First-principles data

HfO2 in P42/nmc, F substituting for O, 25% F
functional: PBE
remark: doubtful
volume change per atom: 2.958 %

trigonal LiSbTe2 in #164, (10-10) facet, 14.8 Å thick film
functional: r2SCAN
CBM depth below vacuum: 4.0 eV

orthorhombic Ti2SO in #44
functional: PBEsol
length of lattice vector a: 2.988 Å
b-axis length: 6.106 Å
c-axis length: 5.332 Å
mass density: 4.908 g/cc
mean nearest-neighbour distance: 2.237 Å
shortest nearest-neighbor distance: 2.197 Å

Mg3Sn in P63/mmc
functional: PET-OMat-S (machine-learned potential)
V/N: 23 A^3/atom

hexagonal Ti2PBr in #187
functional: PBE
K0: 91 GPa

trigonal vanadium disulfide in #164, freestanding sheet, number of layers: 4
functional: r2SCAN+D3(BJ)
cleaving energy: 0.5 J m⁻²

Sc2Zn2InGaO8 in Cm
functional: PBEsol
K0: 159 GPa

monoclinic ordered Hf0.5Zr0.5O2 in #12, (100) facet, 11.8 Å thick film
functional: MACE-MPA-0 (machine-learned potential)
remark: doubtful: the cell's symmetry or starting geometry may have kept it from a lower structure
surface energy γ: 0.7 J m⁻²

orthorhombic ordered Si0.5Ge0.5 in #51, (100) facet, H-terminated 3.9 Å slab
functional: PET-OMAD-S (machine-learned potential)
surface energy referenced to the bulk and molecular H2: 0.214 J m⁻²

rhombohedral Ga2Li3 in #166, (0001) facet, 9.2 Å thick film
functional: PBEsol
electronic density of states near the Fermi level (within about 0.2 eV): 0.444 states/eV per atom

bismuth sulfide, P substituting for S (3-fold site) in a sheet, 4.76% P substitution
functional: HSE06
theoretical max. energy gap near EF: 1.173 eV
theoretical HOMO-LUMO energy gap ΔEHL: 0.321 eV
net spin magnetization integrated over the cell: 1 μ_B
maximum spin magnetic moment on a single atom: 0.146 μ_B

LiNbO3-type lithium osmate, (11-20) facet, 5.0 Å thick film
functional: PBEsol
work function: 5.2 eV

cubic CoVSi in #216
functional: PBE
K0: 193 GPa

SnSiO4 in I-4, (100) surface, 8.0 Å film
functional: r2SCAN+D3(BJ)
ionization energy: 8.8 eV

Cs2SnI6 in Fm-3m
functional: PBE
length of lattice vector a: 12.05 Å
mass density: 4.353 g/cc
mean nearest-neighbour distance: 3.211 Å
average distance between each I atom and its closest neighbour: 2.911 Å
measured: a = 11.642 Å (cubic K2PtCl6 type, 300 K, powder XRD)

monoclinic Sn3TaSe8 in #12
functional: r2SCAN+rVV10
remark: doubtful
electronic density of states near the Fermi level (within about 0.4 eV): 0.241 states/eV per atom

open-framework Si (Si24) in Cmcm, neutral Si vacancy (site 2 of 3), 60-atom cell
functional: SCC-DFTB (tight binding)
net spin magnetization integrated over the cell: 0.000 μ_B
maximum spin magnetic moment on a single atom: 0.000 μ_B

rhombohedral Al2ScYO6 in #155
functional: r2SCAN
remark: doubtful: it includes the strain energy of another functional's geometry
E_mix (ref. YAlO3 and ScAlO3, both R-3c): 14.65 meV atom⁻¹

indium nitride, Mg substituting for In, 1 of 18 replaced
functional: LDA
remark: doubtful: it includes the strain energy of another functional's geometry
ΔE_sub: 0.0 eV

hexagonal tungsten disilicide in #181
functional: PET-OMat-S (machine-learned potential)
formation energy per atom: -0.3 eV per atom
measured: WSi2 (tetragonal, I4/mmm): formation enthalpy -92.9 kJ/mol, or -0.321 eV/atom

Li4Br3Cl in Pm-3m, S substituting for Br, 1 in 12
functional: PBE
ΔE_sub: 2.7 eV

orthorhombic BiSbSe2I2 in #26
functional: r2SCAN+rVV10
theoretical Eg: 1.7 eV

Hf4Zr2C3N3 in Cm, neutral N vacancy (site 3 of 3), 24-atom cell
functional: r2SCAN
average outward displacement of the defect's nearest neighbors: 0.037 Å
maximum host-atom displacement: 0.046 Å

rucklidgeite (Bi2PbTe4), freestanding sheet, number of layers: 2
functional: r2SCAN
ionization energy: 5.2 eV

trigonal W3NbS7Se in #156
functional: r2SCAN+D3(BJ)
electronic density of states near the Fermi level (within about 0.4 eV): 0.202 states/eV per atom

TiVO4 in Cmmm, (010) surface, 13.0 Å film
functional: PBEsol
work function: 5.3 eV

KF in Fm-3m
functional: PBEsol
length of lattice vector a: 5.306 Å
mass density: 2.583 g/cc
mean nearest-neighbour distance: 2.653 Å
average nearest-neighbor distance around K (CN = 6): 2.653 Å
measured: a = 5.35 Å (experimental value quoted from Bührer), density 2.5 g/cm³ (NaCl structure)

monoclinic ordered In0.5Ga0.5AlO3 in #8
functional: PBEsol
V/N: 11 A^3/atom

monoclinic Zr2HfSe6 in #12, freestanding sheet, number of layers: 2
functional: PBEsol
CBM depth below vacuum: 5.3 eV

tetragonal ordered PbS0.5Se0.5 in #123, (110) facet, 9.0 Å thick film
functional: TPSS
theoretical Eg: 0.7 eV
measured: bulk PbS0.5Se0.5 (alloy, Fm-3m): band gap 0.33 eV (300 K)

trigonal WSSe in #156, neutral S-on-Se antisite (site 4 of 4), 36-atom supercell, referenced to the pure elements
functional: PBE+D3(BJ)
ΔEf: -0.7 eV

orthorhombic AuPt3Sr4As4 in #25, neutral As monovacancy (site 3 of 4), 24-atom supercell, referenced to the pure elements
functional: PBE
remark: doubtful
ΔEf: 2.6 eV